* monoclinic GePbSi2C3Sn (Cm): PET-OMat-S (machine-learned potential) formation energy 0.63 eV/atom
* tetragonal TiSiC2 (P-4m2), +1% [001] uniaxial strain: PBEsol on HSE06 bands with spin–orbit coupling (remark: doubtful) electron mobility at 300 K (mean over directions) 812.8 cm²/(V s), electron mobility at 300 K (along the stress) 469.6 cm²/(V s), electron mobility at 300 K (across the stress, on average) 984.4 cm²/(V s), hole mobility at 300 K (mean over directions) 241.8 cm²/(V s), hole mobility at 300 K (along the stress) 335.6 cm²/(V s), hole mobility at 300 K (across the stress, on average) 194.9 cm²/(V s)
* cubic Mo3Co (Pm-3n): r²SCAN (remark: doubtful) volume 14.5 Å³/atom
* Si3CO8 (P1): HSE06 (remark: doubtful: it includes the strain energy of another functional's geometry) energy of mixing from SiO2 and CO2 in the P1 structure 45.36 meV/atom
* monoclinic ZrGe3S2Se6 (Pm): LDA computed band gap 0.00 eV
* monoclinic SrCa3Au4P4 (C2/m): r²SCAN highest zone-centre vibration of the computed cell 321.1 cm⁻¹, energy of mixing from SrAuP and CaAuP in the P63/mmc structure 5.013 meV/atom
* hexagonal Ti4GeC2P (P-6m2): GGA-PBEsol formation energy -1.01 eV/atom
* trigonal BaBi2O6 (P-31m): r²SCAN density 6.853 g/cm³, mean distance to the nearest neighbour 2.188 Å, lattice constant a 5.619 Å, lattice constant c 5.772 Å, mean distance from the Ba site to its 6 nearest neighbours 2.728 Å [measured: a = 5.575, c = 5.738 Å (synchrotron powder XRD)]